Calculated properties

Ba2Sr2Se3Te [Pmmm] by HSE06 → calculated band gap 2.64 eV
YNi2Cu4, (101) film, about 8 Å thick (on the ordered crystal's own axes), with Au for the outermost Cu by MS-PBEl → calculated band gap 0.00 eV
Mg2Hg2Se3S [Pm] by PBEsol → calculated band gap 0.57 eV
(101)-oriented Cs2Ga3 surface [I4/mmm], film 17.3 angstroms in thickness by HSE06 → calculated band gap 0.00 eV
(11-20)-oriented LaHfAu2Ga2 surface [P-6m2], film 6.7 angstroms in thickness by HSE06 → calculated band gap 0.00 eV
BeZnS2 [Cm], (010) surface, 5.4 Å film by HISS → calculated band gap 3.94 eV
(010)-oriented Ca2Cu2Si surface [C2/c], film 11.0 angstroms in thickness by HSE06 → calculated band gap 0.00 eV
UB2O6 [C2/c] by rVV10 → calculated band gap 2.32 eV
Ga2GeO5 [Cmcm] by HISS → calculated band gap 5.67 eV
Hg2SeTe [Fdd2] by HSE06 → calculated band gap 0.00 eV
SrCaZn2Sn2 [P3m1] by HSE06 → calculated band gap 0.00 eV
In3Al2N4As [Cm] by HSE06 → calculated band gap 0.00 eV
In5AlAs2P2Sb2 [Pm] by MN15 → calculated band gap 1.36 eV
(100)-oriented LaRuCoB2 surface [I-4m2], film 5.6 angstroms in thickness by PBEsol → calculated band gap 0.00 eV
NbAuAl [I4mm] by HSE06 → calculated band gap 0.00 eV
Nb2MnPd [P4/mmm], (110) surface, 6.1 Å film by HSE03 → calculated band gap 0.00 eV
argentic fluoride (AgF2) [I4/mcm] by LDA (remark: doubtful: the gap is so narrow that the bands may be crossed or inverted) → calculated band gap 0.07 eV [observed: AgF2 (alpha-AgF2, Pbca): band gap 2.2 eV (ceramic, spectroscopic ellipsometry)]
CdSn3Te4 [Pm-3m] by PBEsol → calculated band gap 0.00 eV [observed: CdSn3Te4 (rock salt, Fm-3m): optical gap 0.8 eV (film, direct, optical transmittance)]
(11-20)-oriented Na3LuCl6 surface [R-3], film 14.0 angstroms in thickness by r²SCAN → calculated band gap 5.32 eV
(0001)-oriented VRu3 surface [P6_3/mmc], film 8.4 angstroms in thickness by r²SCAN → calculated band gap 0.00 eV
Fe2CoPtNi2 [P4mm], (110) surface, 3.6 Å film by HSE06 → calculated band gap 0.00 eV
HfCo6Zn5, (010) film, about 12 Å thick ({110} on the underlying cubic axes), with In for the outermost Zn by HSE06 → calculated band gap 0.00 eV
(10-10)-oriented Sc3PtGa2Al3 surface [P-62m], film 5.8 angstroms in thickness by HSE12 → calculated band gap 0.00 eV
(001)-oriented RuIr surface [Pmma], film 9.4 angstroms in thickness by HSE06 → calculated band gap 0.00 eV